Calculated properties

CuV2O4 (Fd-3m) by PBEsol (remark: not the ground state; without LO-TO splitting) => maximum zone-center phonon frequency (no LO-TO splitting) 627 1/cm
Ti2ZnN MAX phase by AM05 (remark: without LO-TO splitting) => maximum zone-center phonon frequency (no LO-TO splitting) 642 1/cm
TiSeTe (P63mc) by r2SCAN+rVV10 (remark: without LO-TO splitting) => maximum zone-center phonon frequency (no LO-TO splitting) 306 1/cm
Mg5ZnO6 (P4/mmm), at 3 GPa by PBEsol (remark: without LO-TO splitting) => maximum zone-center phonon frequency (no LO-TO splitting) 660 1/cm
BaIrBr6 (R-3m) by r2SCAN (remark: without LO-TO splitting) => maximum zone-center phonon frequency (no LO-TO splitting) 225 1/cm
KBr2 (C2/m), +1.5% biaxial strain in the (100) plane by r2SCAN (remark: without LO-TO splitting) => maximum zone-center phonon frequency (no LO-TO splitting) 200 1/cm
Sc4CB (P2/m) by PBEsol (remark: without LO-TO splitting) => maximum zone-center phonon frequency (no LO-TO splitting) 584 1/cm
ScRuNiAl (F-43m) by LDA (remark: without LO-TO splitting) => maximum zone-center phonon frequency (no LO-TO splitting) 322 1/cm
rock-salt CaO (Fm-3m), -0.8% uniaxial strain along [110] by r2SCAN+D3(BJ) (remark: without LO-TO splitting) => maximum zone-center phonon frequency (no LO-TO splitting) 301 1/cm; vs measured: unstrained CaO (Fm-3m): highest zone-centre phonon = 311 cm⁻¹
Si5C (P3m1), -0.8% biaxial strain in the (0001) plane by r2SCAN (remark: without LO-TO splitting) => maximum zone-center phonon frequency (no LO-TO splitting) 736 1/cm
IrPdCuAl (F-43m), +0.5% uniaxial strain along [110] by PBEsol (remark: without LO-TO splitting) => maximum zone-center phonon frequency (no LO-TO splitting) 301 1/cm
YLuV2O8 (I-4m2) by HISS (remark: without LO-TO splitting) => maximum zone-center phonon frequency (no LO-TO splitting) 975 1/cm